Simulation summary

| compound | space group | theory | remark | K_0 [GPa] | observed |
|---|---|---|---|---|---|
| TiRhCoZn | F4̄3m | PBEsol | - | 208 | - |
| Y₃FeIn₅ | P6̄2m | PBEsol | not the ground state | 75 | - |
| CsHP2MoO9 | P21/c | HSE06 | - | 19 | - |
| Fe₄Pt₃Pd₂ | C2/m | EAM (force field) | - | 216 | - |
| La₃Se₄ | R3̄m | r2SCAN+rVV10 | - | 33 | - |
| Ta3WS6 | R3 | PET-OMAD-S (machine-learned potential) | - | 151 | - |
| Sc₃Cu₂Hg | P4/mmm | SG4 | - | 94 | - |
| La₂Pd₂In | P4/mbm | r²SCAN | - | 75 | bulk modulus = 48 GPa (linear compressibilities under hydrostatic pressure) |
| CaPdPtGe₂ | I4̄m2 | HSE06 | - | 100 | - |
| La3ZnN | P4/mmm | SevenNet-0 (machine-learned potential) | - | 52 | - |
| LiNbRhAl | F4̄3m | optB88-vdW | - | 152 | - |
| P₈TeSe₁₁ | P1 | MACE-MPA-0+D3(BJ) (machine-learned potential) | - | 20 | - |